* LaYSbO2 (space group I4mm): PBEsol volume 21 Å³/atom
* hexagonal IrZrGe (space group No. 187): PBEsol volume 16 Å³/atom
* LiAgCu (space group Imm2): r2SCAN volume 14 Å³/atom
* rhombohedral LaNaSe<sub>2</sub> (space group No. 166): mBEEF volume 28 Å³/atom
* orthorhombic Ta<sub>3</sub>TiSi<sub>2</sub> (space group No. 42): r2SCAN volume 16 Å³/atom
* tetragonal SnGaCo<sub>2</sub>Fe<sub>8</sub> (space group No. 139): PET-OMat-S (machine-learned potential) volume 12 Å³/atom
* rhombohedral InRbO<sub>2</sub> (space group No. 166): PET-OMAD-S (machine-learned potential) volume 15 Å³/atom
* tetragonal Al<sub>2</sub>Ag<sub>2</sub>La (space group No. 139), under an applied pressure of 3 GPa: OFR2 volume 20 Å³/atom
* trigonal Sr<sub>3</sub>SSe<sub>2</sub> (space group No. 164): PBEsol volume 29 Å³/atom
* zinc-blende CdS (space group F-43m): r2SCAN volume 25 Å³/atom; vs lab value: volume 24.81 Å³/atom (diffraction)
* rhombohedral ZnCdTe<sub>2</sub> (space group No. 160): r²SCAN+rVV10 volume 31 Å³/atom
* Ca6SeTe3S2 (space group C2): PET-MAD-S 1.6 (machine-learned potential) volume 28 Å³/atom
* orthorhombic GaTiSi (space group No. 63): LDA volume 14 Å³/atom
* NbRh3 (space group Pm-3m): r2SCAN volume 14 Å³/atom; vs lab value: volume 14.43 Å³/atom (diffraction)
* galena (PbS), uniaxial [110] strain of +0.5%: r²SCAN+SOC volume 26 Å³/atom; vs lab value: unstrained PbS (Fm-3m): volume 26.15 Å³/atom (diffraction)
* tetragonal SnSi<sub>3</sub> (space group No. 115), under an applied pressure of 1 GPa: PBEsol volume 23 Å³/atom
* tetragonal SnCs<sub>2</sub>Cl<sub>4</sub>I<sub>2</sub> (space group No. 139): PBEsol+D3(BJ)-ATM volume 32 Å³/atom
* trigonal LuKSe<sub>2</sub> (space group No. 164), (10-10)-plane biaxial strain: +2%: PBEsol volume 28 Å³/atom
* Be3ZnSe4 (space group P-43m), +1.5% biaxial strain in the (110) plane: r²SCAN+D4 volume 19 Å³/atom
* 1T-VSe<sub>2</sub>: LDA (remark: doubtful) volume 18 Å³/atom
* tetragonal CuPt<sub>2</sub>Ti (space group No. 139): HSE06 volume 14 Å³/atom
* trigonal CaSrNCl (space group No. 164): r²SCAN+rVV10+SOC volume 21 Å³/atom
* hexagonal CuRbTe (space group No. 187): PBEsol volume 30 Å³/atom
* TeO3 (space group R-3c), +2% uniaxial strain along [0001]: PBEsol volume 12 Å³/atom; vs lab value: unstrained TeO3 (R-3c): volume 11.35 Å³/atom (diffraction)